Au3Cu4 [No. 44] / DFT (PBE) / average DOS within approximately ±0.2 eV of the Fermi level 0.267 states/eV per atom
WMoS2Te2 [No. 8], biaxially strained by +0.75% in the (100) plane / DFT (r2SCAN) / m_h* (harmonic average over directions) 1.222 m₀
Ti2VMn2Zn3 [No. 38], biaxially strained by +1% in the (001) plane / DFT (PBEsol) (remark: doubtful) / a-axis lattice constant 2.995 angstrom / unit-cell edge length b 5.900 angstrom / lattice parameter c 12.35 angstrom / theoretical density 6.887 g/cm^3 / average nearest-neighbor distance 2.535 angstrom / shortest center-to-vertex distance in the Ti coordination polyhedron 2.662 angstrom
SrAl2TiO6 [P4/mmm] / DFT (PBE) (remark: without LO-TO splitting) / top zone-centre optical mode 868 cm-1
defect chalcopyrite CdGa2S4 [I-4] / MACE-MPA-0 (machine-learned potential) / bulk elastic modulus 40 GPa
SiGe2C [No. 156] / vdW-DF (remark: doubtful: it relaxed to a cell whose proportions differ from the given one's by over 8%) / volume 19.9 Å^3/atom
ScAg2CoF7 [Imma] / PBE+U / a-axis lattice constant 7.569 angstrom / unit-cell edge length b 10.73 angstrom / lattice parameter c 7.964 angstrom [measured: a = 7.497, b = 10.64, c = 7.789 Å (powder, on the paper's own axes)]
BaSnO2 [No. 99] / DFT-LDA (remark: doubtful) / m_h* (harmonic average over directions) 0.778 m₀
LaYAl2O6 [P4/mmm] / LAK / enthalpy of formation -3.60 eV atom⁻¹
Ta2Nb3MoC6 [P3m1] / DFT (PBEsol) / enthalpy of formation -0.54 eV atom⁻¹
ordered Sn0.5Ge0.5Se [No. 166] / DFT (PBE) / volume 25.4 Å^3/atom
CuSn3 [Pm-3m] / DFT (PBEsol) / volume 22.6 Å^3/atom
4H-Si [No. 194] / GW (G0W0@PBE) / theoretical smallest direct gap 1.864 eV [measured: Si (Fd-3m): smallest direct gap 3.37 eV (0 K, at Gamma point)]
TiO2 [No. 181] / rigid-ion Morse (force field) / volume 19.2 Å^3/atom [measured: TiO2 (P42/mnm): volume 10.41 Å³/atom (diffraction)]
FePtMn6 [No. 63] / PET-OMat-S (machine-learned potential) (remark: without LO-TO splitting) / top zone-centre optical mode 275 cm-1
MgCd2ZnO4 [No. 6], sheared by +5.4% between the [100] and [010] axes / RPBE / energy relative to the unstrained structure 3.579 meV per atom / shear stress component 1.434 GPa